{"formula": "PbGe4C", "sg": "P3m1", "case": "on the lattice of SnGe4C", "xc": "HSEsol", "calculated band gap [eV]": 0.00}
{"formula": "ScZnPO", "sg": "P4/nmm", "case": "on the lattice of YZnPO", "xc": "HSE", "calculated band gap [eV]": 1.26}
{"formula": "SnCdS2", "sg": "R-3m", "xc": "HISS", "calculated band gap [eV]": 0.79}
{"formula": "CoNi3", "sg": "R-3m", "case": "+0.8% biaxial strain in the (0001) plane", "xc": "HSE", "calculated band gap [eV]": 0.00}
{"formula": "SrS2", "sg": "C2/c", "measured": "SrS2 (C2/c): band gap 2.47 eV (nanostructure, diffuse reflectance)", "xc": "HSE", "calculated band gap [eV]": 2.57}
{"formula": "Ti2NbGeSi5", "sg": "C2", "xc": "HSE", "calculated band gap [eV]": 0.00}
{"formula": "GaAlSb2O8", "sg": "P2", "case": "biaxial ε∥ = -1%, (001) plane", "xc": "r2SCAN+rVV10", "calculated band gap [eV]": 2.78}
{"formula": "BaGaN", "sg": "P4/nmm", "case": "on the lattice of SrGaN", "xc": "HSE", "calculated band gap [eV]": 0.00}
{"formula": "SnSr4Te5", "sg": "I4/mmm", "xc": "r²SCAN", "calculated band gap [eV]": 1.06}
{"formula": "BiAgO2", "sg": "C2/m", "xc": "RS-DDH", "calculated band gap [eV]": 2.81}
{"formula": "Mg2PtZn", "sg": "Fm-3m", "xc": "HSE", "calculated band gap [eV]": 0.00}
{"formula": "InMo4C2As", "sg": "P-6m2", "case": "same cell size and shape as V4InC2As", "xc": "HSE12s", "calculated band gap [eV]": 0.00}
{"formula": "Bi2Ni2YMg", "sg": "P-3m1", "xc": "HSE", "calculated band gap [eV]": 0.00}
{"formula": "Ba3GeO5", "sg": "P-43m", "xc": "LDA (VWN)", "calculated band gap [eV]": 2.32}
{"formula": "GaHgRhIr", "sg": "F-43m", "xc": "GGA-PBEsol", "calculated band gap [eV]": 0.00}
{"formula": "1T-VS2", "sg": "P-3m1", "case": "+1.2% uniaxial strain along [11-20]", "xc": "r2SCAN+D3(BJ)", "calculated band gap [eV]": 0.00}
{"formula": "Fr2PIBr4", "sg": "I4mm", "xc": "HSE", "calculated band gap [eV]": 3.10}
{"formula": "Au2RhY", "sg": "I4/mmm", "xc": "r²SCAN", "calculated band gap [eV]": 0.00}
{"formula": "Zn4CdSe2Te3", "sg": "R3m", "case": "same cell size and shape as CdZn4S2Te3", "xc": "HSE", "calculated band gap [eV]": 1.65}
{"formula": "Pt2TiCaGe", "sg": "I-4m2", "xc": "PBEsol+DMFT", "calculated band gap [eV]": 0.00}
{"formula": "ordered In0.875Al0.125", "sg": "P-6m2", "xc": "WC", "calculated band gap [eV]": 0.00}
{"formula": "InZnScLu", "sg": "I4/mmm", "case": "under biaxial strain of +3% in the (110) plane, other dimensions fixed", "xc": "HSE", "calculated band gap [eV]": 0.00}
{"formula": "Bi3SbS4Br4", "sg": "P1", "case": "biaxial ε∥ = -1.2%, (100) plane", "xc": "HSE06+D3(BJ)", "calculated band gap [eV]": 2.10}
{"formula": "Be2CdHgTe4", "sg": "I-4", "xc": "TASK", "calculated band gap [eV]": 1.83}